Simulation summary

DFT-r2SCAN predicts that anatase O$_2$Ti (remark: without LO-TO splitting) has a maximum zone-center phonon frequency (no LO-TO splitting) of 631 cm^-1. Experimentally, O2Ti (I41/amd) has a highest zone-centre phonon of 639 cm⁻¹ (anatase, powder, Raman).